Compound; Space group; Case; Functional; Result; experimental value
Ga2AlSb3; Imm2; -; PBEsol; "VRH shear modulus G 30.44 GPa; VRH-averaged elastic modulus E 76.59 GPa"; -
wurtzite BP; P6₃mc, #186; -; MACE-MPA-0 (machine-learned potential); "VRH shear modulus G 101.7 GPa; VRH-averaged elastic modulus E 247.4 GPa; second-order elastic constant C11 298.3 GPa; second-order elastic constant C12 93.77 GPa; second-order elastic constant C13 42.83 GPa; second-order elastic constant C33 354.8 GPa"; BP (F-43m): shear modulus 136 GPa, Young's modulus 362 GPa (polycrystal, nanoindentation)
Co₃IrSi₄; Pm, #6; -; PET-OMat-S (machine-learned potential); "VRH shear modulus G 93.89 GPa; VRH-averaged elastic modulus E 242.0 GPa; VRH Poisson's ratio 0.289; isotropic aggregate VP 6.267 km s⁻¹; transverse wave speed cT in a polycrystalline solid 3.415 km s⁻¹; Debye temperature ΘD from the average sound velocity 489.8 K"; -
B2 TiPd; -; -; EAM (force field); "VRH shear modulus G 29.67 GPa; VRH-averaged elastic modulus E 83.52 GPa; second-order elastic constant C11 155.3 GPa; second-order elastic constant C12 147.9 GPa; second-order elastic constant C44 81.90 GPa; VRH Poisson's ratio 0.407"; -
Zn₂HgCdS₄; Cm, #8; -; MACE-MPA-0 (machine-learned potential); "VRH shear modulus G 21.14 GPa; VRH-averaged elastic modulus E 56.44 GPa; VRH Poisson's ratio 0.335; isotropic aggregate VP 4.087 km s⁻¹; transverse wave speed cT in a polycrystalline solid 2.035 km s⁻¹; Debye temperature ΘD from the average sound velocity 238.2 K"; -
BiAsSe₂Te; R3m, #160; -; PET-OMAD-S+D3(BJ) (machine-learned potential); "VRH shear modulus G 23.87 GPa; VRH-averaged elastic modulus E 62.07 GPa; second-order elastic constant C11 85.69 GPa; second-order elastic constant C12 30.23 GPa; second-order elastic constant C13 43.26 GPa; second-order elastic constant C33 62.88 GPa"; -
AlScCu₂O₄; P1̄, #2; in the Cu₂InAlO₄ lattice; SevenNet-0+D3(BJ) (machine-learned potential); "VRH shear modulus G 57.49 GPa; VRH-averaged elastic modulus E 149.5 GPa; VRH Poisson's ratio 0.300; isotropic aggregate VP 6.643 km s⁻¹; transverse wave speed cT in a polycrystalline solid 3.550 km s⁻¹; Debye temperature ΘD from the average sound velocity 516.1 K"; -
TiCuAl2; R3m; -; EAM (force field); "VRH shear modulus G 31.10 GPa; VRH-averaged elastic modulus E 82.94 GPa; second-order elastic constant C11 137.4 GPa; second-order elastic constant C12 68.15 GPa; second-order elastic constant C13 50.67 GPa; second-order elastic constant C33 134.5 GPa"; -